DFT results

* Ba2C2I in C2/c: DFT-r2SCAN V/N 30.5 A^3/atom
* Sb4Te3 in No. 166: DFT (LDA) ΔHf -0.08 eV per atom
* Al3NiCu2 in No. 99: DFT-PBEsol ΔHf -0.32 eV per atom
* VCu in No. 221: DFT-HSE06 V/N 12.7 A^3/atom
* InP, under +6.75% shear between [001] and [110]: PBEsol+D3 effective mass of electrons 0.05 m0 [lab value: unstrained InP (cubic, F-43m): electron mass = 0.08 m_e]
* Pb4SSeTe2 in No. 139: PET-OMAD-S (machine-learned potential) V/N 30.4 A^3/atom
* Ru11Si5 in No. 221: MACE-MPA-0 (machine-learned potential) (remark: doubtful: the cell is unstable against strain in DFT) B0 276 GPa
* Pb2Mg2SSe3 in No. 99: GLLB-SC effective mass of electrons 0.44 m0
* HfV2Ta6C6 in No. 71, under biaxial strain of -1.2% in the (010) plane: DFT-PBEsol energy difference ΔE with respect to the unstrained lattice 5.627 meV/atom, average in-plane normal stress (+ tensile, − compressive) -6.171 GPa
* KLaI4 in P4/mmm: LAK harmonic average of the effective mass of holes over crystal directions 0.734 m0
* V6AgSe8 in No. 148: DFT-PBEsol density of states within about 0.4 eV of the Fermi energy 0.806 states/eV per atom, shear modulus (VRH average) 26.48 GPa, VRH Young's modulus 71.30 GPa, elastic stiffness constant C11 99.62 GPa, elastic stiffness constant C12 50.54 GPa, elastic stiffness constant C13 56.34 GPa
* p-chloranil (C6Cl4O2), under biaxial strain of +3% in the (001) plane: SCAN0 calculated Eg (direct) 3.535 eV
* ZnMnSi in P4/nmm: rVV10 (remark: not the ground state) calculated bandgap energy 0.00 eV
* CrSe in No. 194: vdW-DF-cx density of states within about 0.2 eV of the Fermi energy 0.531 states/eV per atom, spin polarisation of the electronic states near the Fermi level 36.89 %, maximum local spin moment 3.849 Bohr magnetons [lab value: ordered moment = 2.9 μB (powder, for Cr, in the basal plane, neutron diffraction)]
* Zr4HfAlN6 in No. 12, under biaxial strain of +1% in the (001) plane: HISS calculated bandgap energy 0.00 eV
* Sc6O in No. 162: MS1 V/N 21.4 A^3/atom